Simulation summary

Compound & Space group & Case & Functional & Remark & Result & observed \\
\hline
Ir2PtPdSi4 & Pm & In substituting for Si (site 4 of 4), 25% In & LAK & - & near-Fermi-level density of states (DOS, window half-width ≈ 0.4 eV) 0.232 states/eV per atom & - \\
PtCuAl2 & P4/mmm, No. 123 & - & DFT-PBEsol & - & c33 185.4 GPa; c44 93.58 GPa & - \\
cubic antiperovskite Ca3NSb & - & - & DFT-PBE & - & atomic volume 23.1 Å³ per atom & volume = 22.87 Å³/atom (diffraction) \\
ZrSnTe4 & P2/m, No. 10 & ultrathin sheet, 2L & PBE+D3(BJ) & - & cleaving energy 0.48 J/m^2 & - \\
ZrCuSiAs & P4/nmm, No. 129 & Ni-for-Si substitution, x_Ni = 25% & DFT (LDA) & - & near-Fermi-level density of states (DOS, window half-width ≈ 0.4 eV) 0.351 states/eV per atom & - \\
GaAl4As5 & I-4, No. 82 & (100) surface, t_film = 18.0 Å & hybrid DFT (HSE06) & - & VBM depth below vacuum 5.37 eV & - \\
MgAg & R-3m, No. 166 & (10-10) surface, t_film = 3.4 Å & DFT (LDA) & doubtful & near-Fermi-level density of states (DOS, window half-width ≈ 0.2 eV) 0.359 states/eV per atom & - \\
Au5Ag & C2/m & - & DFT (LDA) & - & near-Fermi-level density of states (DOS, window half-width ≈ 0.2 eV) 0.269 states/eV per atom & - \\
ε-ZrH2 & I4/mmm & neutral H interstitial, 24-atom cell & DFT (r2SCAN) & - & largest displacement magnitude among host-lattice atoms 0.045 Å & - \\
In5AlAsNSb4 & Pm & - & PET-OMAD-S (machine-learned potential) & - & bulk elastic modulus 49 GPa & - \\
Sc3In2N5 & R-3m, No. 166 & neutral N monovacancy (next to 6 Sc), calculated in a cell of 30 atoms & DFT-PBEsol & - & average nearest-neighbor outward relaxation at the defect site 0.100 Å; largest displacement magnitude among host-lattice atoms 0.104 Å & - \\
WMo3Se3S3Te2 & Pm, No. 6 & - & DFT (LDA) & doubtful: it includes the strain energy of another functional's geometry & energy of mixing ΔE_mix (reference states: WMo3Se6Te2 and WMo3S6Te2, both in space group Pm) -0.962 meV atom⁻¹ & - \\
TiSiC2 & P3m1, No. 156 & Al-for-Si substitution (site 1 of 2), site fraction 1/8 & LAK & doubtful: the moment doesn't fit the electron count, so bands are partly filled on this k-mesh & net magnetic moment of the simulation cell (spin only) 0.718 Bohr magnetons; highest spin magnetic moment among all atomic sites 0.069 Bohr magnetons & - \\
β1-NiZn & P4/mmm & (110) surface, 3.8 Å film & DFT (LDA) & - & near-Fermi-level density of states (DOS, window half-width ≈ 0.2 eV) 0.564 states/eV per atom & - \\
fcc Cu & - & (001) surface, t_film = 7.2 Å & DFT-PBE & - & average nearest-neighbor distance 2.535 Å; height difference between the highest and lowest nuclei in the film 5.371 Å; minimum distance between any two atoms 2.535 Å & - \\
ZrTi2N3 & P-3m1, No. 164 & neutral H interstitial, calculated in a cell of 24 atoms & DFT-PBE & - & near-Fermi-level density of states (DOS, window half-width ≈ 0.4 eV) 0.378 states/eV per atom & - \\
Mg2Zn2SSe3 & P3m1 & Al substituting for Zn (next to 4 Se), 12.5% Al & hybrid DFT (HSE06) & - & calculated largest energy gap near the Fermi level 2.647 eV; calculated E_gap (HOMO-LUMO) 0.000 eV & - \\
GaSe & - & neutral Se monovacancy in a sheet, calculated in a cell of 36 atoms & DFT-PBEsol & - & VBM depth below vacuum 5.53 eV & - \\
Rb5CuSe3 & P31m, No. 157 & Sb-for-Se substitution, site fraction 1/9 & r2SCAN+D4 & - & net magnetic moment of the simulation cell (spin only) 1 Bohr magnetons; highest spin magnetic moment among all atomic sites 0.172 Bohr magnetons & - \\
RhCo2Pt3 & P4/mmm, No. 123 & (101) surface, t_film = 7.9 Å & DFT-PBE & - & work function 4.92 eV & - \\
CrTe & - & film, in (10-10) orientation,, roughly 10 Å in thickness, outermost Te sites occupied by S & hybrid DFT (HSE06) & - & magnetic moment 2.00 μB/atom & - \\
HgZnSeTe & P3m1, No. 156 & (11-20) surface, t_film = 6.5 Å & HSE03 & - & electron affinity χ 3.97 eV & - \\
ZnF2 & P6222, No. 180 & - & DFT (r2SCAN) & - & ρ 2.532 g/cm^3; average nearest-neighbor distance 1.898 Å; lattice parameter a 5.974 Å; cell length c 6.580 Å; Zn–neighbour distance averaged over the 4 closest atoms 1.898 Å & ZnF2 (phase not stated): density = 4.95 g/cm³ (tetragonal) \\
SnGeS2 & Pmc21, No. 26 & ultrathin sheet, 3L & rVV10 & - & calculated lowest direct bandgap 1.076 eV & - \\
Ti2HfCN2 & P3m1, No. 156 & neutral native C interstitial, calculated in a cell of 24 atoms & DFT-PBE & - & near-Fermi-level density of states (DOS, window half-width ≈ 0.4 eV) 0.347 states/eV per atom & - \\
Mo2TeS3 & Cm, No. 8 & - & PBE+D3(BJ) & - & calculated bandgap energy 0.61 eV & - \\
VTaC2 & R-3m & (10-10) surface, 4.4 Å film & DFT-PBE & - & average nearest-neighbor distance 1.982 Å; height difference between the highest and lowest nuclei in the film 3.442 Å; minimum distance between any two atoms 1.874 Å & - \\
Au2Cu & P-3m1, No. 164 & (0001) surface, t_film = 19.9 Å & DFT-PBEsol & - & surface energy 0.83 J/m^2 & - \\
Ag6Al5InO12 & P-31m, No. 162 & - & MACE-MPA-0 (machine-learned potential) & - & speed of sound (shear waves, polycrystal) 3.223 km s⁻¹; Debye temperature from elastic constants 467.9 K & - \\
HfSnZr2O8 & - & ultrathin sheet & optB88-vdW & - & electron affinity χ 5.71 eV & - \\
Ba3Si6N4O9 & P3, No. 143 & neutral O monovacancy (site 1 of 3), 44-atom cell, μ_i = μ_i(pure element) & MACE-MPA-0+D3(BJ) (machine-learned potential) & - & ΔE_f 6.24 eV & - \\
FeCoNi & P3m1, No. 156 & - & PET-OMat-S (machine-learned potential) & - & atomic volume 11.1 Å³ per atom & - \\